First-principles data

HSE predicts that the (112̄0) face of B₂NP (R3m, no. 160) (7.2 Å film) has an E_vac − E_VBM of 5.55 eV.
PET-OMat-S (machine-learned potential) predicts that a Hf dopant on an Y site in AlSc₂YN₄ (P2/m, no. 10) (1 in 4) has a ΔE_sub of -1.32 eV.
rVV10 predicts that TaWMoS6 (Cm) has a cell volume per atom of 18.9 Å³/atom.
GGA-PBEsol gives the (010) face of VZrSe₄ (Pc, no. 7) (12.6 Å film) a nearest-neighbor distance averaged over all atoms of 2.510 angstrom, a vertical distance between the film's topmost and bottommost nuclei of 12.10 angstrom and a minimum interatomic distance of 2.354 angstrom.
AM05 gives a (110) film of LaCd (about 11 Å thick) an electron work function of 2.20 eV.
DFT-LDA predicts that a sheet of 1T-HfS2 (P-3m1) (3 layers) has an E_vac − E_VBM of 6.48 eV.
PBE0@PBE predicts that a sheet of orthorhombic GeS (Pnma) (2 layers) has a calculated direct gap E_g,dir of 2.792 eV. When bulk GeS (Pnma) is measured, the smallest direct gap is 1.6 eV (single crystal, room-temperature absorption).
GGA-PBE predicts that the (010) face of TiZrSiGe (P2₁/m, no. 11) (3.7 Å film) has a density of states within about 0.2 eV of the Fermi energy of 1.037 states/eV per atom.
mBJ gives TaYO₄ (P2₁, no. 4) a calculated energy gap of 4.51 eV. In experiments on TaYO4 (phase not stated), the optical gap is 5.2 eV (luminescence excitation spectrum).
GGA-PBEsol predicts that the (112̄0) face of TiS (P6̄m2, no. 187) (8.1 Å film) has a density of states within about 0.2 eV of the Fermi energy of 0.928 states/eV per atom.
DFT-LDA predicts that the (010) surface of Fe2CoNi (Cm) (5.0 Å film) has a density of states within about 0.2 eV of the Fermi energy of 1.198 states/eV per atom, an electron spin polarization in an energy window around E_F of -70.93 % and a maximum spin magnetic moment on a single atom of 2.966 Bohr magnetons.
SevenNet-l3i5+D3(BJ) (machine-learned potential) gives Hf₂AlRbS₄O₂ (Cmmm, no. 65) a G_Hill of 43.17 GPa, a Young's modulus (Voigt–Reuss–Hill average) of 112.0 GPa, an ω_max(Γ) of the simulation cell of 617.8 1/cm, a Hill-averaged Poisson ratio of 0.297, a longitudinal wave velocity of the polycrystalline aggregate of 5.408 km s⁻¹ and a polycrystalline transverse sound velocity of 2.903 km s⁻¹.
PBE+D3 gives a neutral S vacancy (site 1 of 5) in a sheet of In2Ga4SeS5 (36-atom cell) (remark: doubtful) a conduction band minimum below the vacuum level of 4.52 eV.
r²SCAN predicts that SnScGeSbSe₅ (P3m1, no. 156) has a calculated energy gap of 0.64 eV.
GGA-PBEsol gives Cd₂SSe (P3m1, no. 156) a calculated widest DOS gap near the Fermi level E_F of 0.630 eV and a calculated energy separation between the highest filled and lowest empty states of 0.630 eV.
r²SCAN gives a Zn dopant on an Al site (next to 4 As) in Al₂PAs (R3m, no. 160) (1 in 16) (remark: doubtful: it includes the strain energy of another functional's geometry) a ΔE_sub of 1.40 eV.
revPBE gives the (112̄0) face of Ni₂Ge (P6₃/mmc, no. 194) (4.0 Å film) an electron work function of 4.41 eV.
SevenNet-0 (machine-learned potential) predicts that Cd substituting for In (next to 1 Ga, 2 S and 1 Se) in In2Ga2S3Se (Pm) (1 in 8) has a ΔE_sub of 0.43 eV.
GGA-PBE gives Zn substituting for Al in In2GaAlP4 (R3m) (1 in 4) an a-axis length of 4.038 angstrom, a c-axis lattice parameter of 39.93 angstrom, an average nearest-neighbor distance at the 4-coordinate dopant site of 2.418 angstrom and a relative change in volume per atom of -0.268 %.
GGA-PBEsol predicts that the (11-20) surface of Al2O3 (R-3) (7.2 Å film) has an E_vac − E_VBM of 7.29 eV.
GGA-PBEsol predicts that As substituting for S (site 4 of 5) in a sheet of Nb2W2MoS10 (1 in 20) has an electron work function of 5.89 eV.
GGA-PBE predicts that Ti₃ZrSi₈ (Amm2, no. 38) has a density of states within about 0.4 eV of the Fermi energy of 0.293 states/eV per atom.
RPBE gives the (110) surface of Mg2AuCd (Fm-3m) (9.4 Å film) an electron work function of 3.88 eV.
PBE+D3(BJ) predicts that the (001) surface of In (Cmce) (7.6 Å film) (remark: doubtful) has a density of states within about 0.2 eV of the Fermi energy of 0.444 states/eV per atom.
GGA-PBE gives SnTiBa₂O₆ (P4mm, no. 99) a cell volume per atom of 14.1 Å³/atom.
r2SCAN+rVV10 gives a neutral C vacancy (next to 3 Nb and 3 Ta) in Ta3NbC4 (R-3m) (32-atom cell, from the pure elements) (remark: doubtful: it includes the strain energy of another functional's geometry) a formation enthalpy of 0.73 eV.
GGA-PBE predicts that the (112̄0) face of CuPt-ordered Ga₂PAs (R3m, no. 160) (5.8 Å film) has a calculated direct gap E_g,dir of 0.506 eV. Experimentally, GaP0.5As0.5 (alloy, F-43m) has a smallest direct gap of 2.04 eV (polycrystal, 1e+17 carriers per cm³, 300 K, electroreflectance).
r²SCAN predicts that YNaSeS (Cm, no. 8) has an average distance between S and its 6 nearest neighbours of 2.867 angstrom and an average distance between Se and its 6 nearest neighbours of 2.919 angstrom.
GGA-PBE gives the (110) face of TiSnO₄ (I4₁md, no. 109) (9.5 Å film) a conduction band minimum below the vacuum level of 5.47 eV.
PBE+D3(BJ) predicts that SnZnSe2 (R3m) has an a-axis length of 3.984 angstrom and a c-axis lattice parameter of 23.47 angstrom.
GGA-PBEsol predicts that the (112̄0) face of Al₂GaAs₂Sb (P3m1, no. 156) (4.1 Å film) has a calculated energy gap of 1.59 eV.
PET-OMAD-S (machine-learned potential) predicts that the (0001) face of rhombohedral Bi (11.6 Å film) has a specific surface energy of 0.27 J/m^2. Experimentally, Bi (phase not stated) has a mean surface energy of 0.501 J/m² (509 to 518 K).